Simulation summary

SCAN gives HfTiC2 (Pmmn) a N(E) within ~0.2 eV of E<sub>F</sub> of 0.130 states/eV per atom.
DFT (PBE) predicts that Mn<sub>8</sub>TiZr<sub>3</sub> (P3m1) has a cell length a of 4.872 angstrom and a c of 8.144 angstrom.
DFT (PBE) predicts that a freestanding sheet of SeTeZr (remark: without LO-TO splitting) has a highest Γ-point phonon frequency of 237 cm-1.
MS2 predicts that rutile SnO2 (P42/mnm) (+3% uniaxial strain along [001]) has a directionally averaged hole effective mass (harmonic mean) of 1.406 m_0, a total energy per atom referenced to zero strain of 10.15 meV atom⁻¹ and a uniaxial stress (tension positive) of 8.892 GPa.
PBE+D3(BJ) gives PtS<sub>4</sub>Zr (P2/m) (-2% uniaxial strain along [010]) a mean atomic volume of 19.5 Å3/atom.
SevenNet-l3i5 (machine-learned potential) predicts that Al3InGaN5 (R3m) (remark: without LO-TO splitting) has a highest Γ-point phonon frequency of 832 cm-1.
DFT-LDA predicts that BrHgI (P-4m2) (remark: doubtful: it relaxed to a cell whose proportions differ from the given one's by over 8%) has a bulk modulus K of 26 GPa.
rev-vdW-DF2 predicts that nickel phosphorus triselenide (NiPSe<sub>3</sub>) (R3) (+1.5% biaxial strain in the (0001) plane) has a magnetic moment per atom of 0.00 μ_B/atom.
LAK predicts that Al<sub>4</sub>S<sub>2</sub>SeTe (P3m1) has a calculated E<sub>g</sub> (direct) of 2.052 eV.
DFT (PBE) gives MoNb (R-3m) a minimum optical phonon frequency ω<sub>min</sub> at the Γ point (imaginary modes negative) of 169.6 cm-1.
DFT-LDA predicts that CuNbO<sub>3</sub> (R-3c) (-3.6% uniaxial strain along [1-100], other dimensions held) has a total energy per atom referenced to zero strain of 17.35 meV atom⁻¹ and a uniaxial stress (tension positive) of -14.13 GPa.
AM05 predicts that CdCuS<sub>2</sub> (P3m1) has a bulk modulus K of 66 GPa.
DFT (PBEsol) predicts that CsLiNiF6 (F-43m) has a ΔH<sub>f</sub> of -2.06 eV atom⁻¹.
PET-OMat-S (machine-learned potential) predicts that AlFe<sub>6</sub>N<sub>2</sub>Sb (Fm-3m) has a minimum optical phonon frequency ω<sub>min</sub> at the Γ point (imaginary modes negative) of 47.83 cm-1.
DFT-LDA gives As<sub>2</sub>CaNi<sub>2</sub> (I4/mmm) (remark: doubtful: it includes the strain energy of another functional's geometry) a ΔH<sub>f</sub> of -0.72 eV atom⁻¹.
rev-vdW-DF2 gives Ge<sub>2</sub>SbScTe<sub>5</sub> (P3m1) (+1% uniaxial strain along [1-100], other dimensions held) a calculated E<sub>g</sub> (direct) of 0.413 eV.
DFT (PBEsol) predicts that MoN<sub>2</sub>Zr (P-6m2) (-0.5% biaxial strain in the (0001) plane) has an ε<sub>zz</sub> (z normal to the (0001) plane) of 0.222 %.
DFT-LDA gives Mn<sub>3</sub>Ni<sub>3</sub>Sn<sub>2</sub> (Pm) (+2.4% uniaxial strain along [100]) a magnetic moment per atom of 0.56 μ_B/atom. Experimentally, unstrained Ni1.5Mn1.5Sn (alloy, Fm-3m) has a saturation moment per atom of 1 μB (3 K, SQUID M(H) extrapolated from 7 T to zero field).
rev-vdW-DF2 predicts that BiGe<sub>2</sub>Sb<sub>3</sub>Te<sub>8</sub> (R3m) (+1.5% biaxial strain in the (0001) plane, other dimensions held) has a total energy per atom referenced to zero strain of 3.997 meV atom⁻¹ and an average in-plane stress (tensile positive) of 1.354 GPa.
SevenNet-l3i5 (machine-learned potential) gives Ir<sub>2</sub>LiTl (P6<sub>3</sub>/mmc) a C11 of 133.1 GPa, a C12 of 120.5 GPa, a C13 of 113.1 GPa, a C33 of 434.6 GPa and a C44 of -3.35 GPa.
DFT (PBE) gives a sheet of TiSeTe (+2% uniaxial strain along a shortest lattice vector) an average nearest-neighbour interatomic distance of 2.624 angstrom, a thickness d from the bottommost to the topmost atom of 3.257 angstrom, a distance from titanium to the closest atom in its first coordination shell of 2.538 angstrom, a longest Ti bond length in the first coordination shell of 2.817 angstrom and an in-plane strain perpendicular to the loading direction of -0.476 %.
AM05 predicts that Sc2PCl (Fmmm) (at 6 GPa) has a N(E) within ~0.2 eV of E<sub>F</sub> of 0.632 states/eV per atom.
PET-OMAD-S (machine-learned potential) predicts that C<sub>7</sub>Mo<sub>2</sub>Si<sub>5</sub> (R3m) (+3% biaxial strain in the (0001) plane) has a mean atomic volume of 11.4 Å3/atom.
DFT (PBE) gives GeNiTi (F-43m) (on the lattice of TiNiSn) a max. atomic spin moment m<sub>s</sub> of 0.000 μB, a ν<sub>H</sub> of 0.177, a longitudinal acoustic velocity (polycrystalline average) of 5.057 km s⁻¹, a polycrystalline transverse sound velocity of 3.167 km s⁻¹ and a θ<sub>D</sub> from elastic constants of 399.6 K.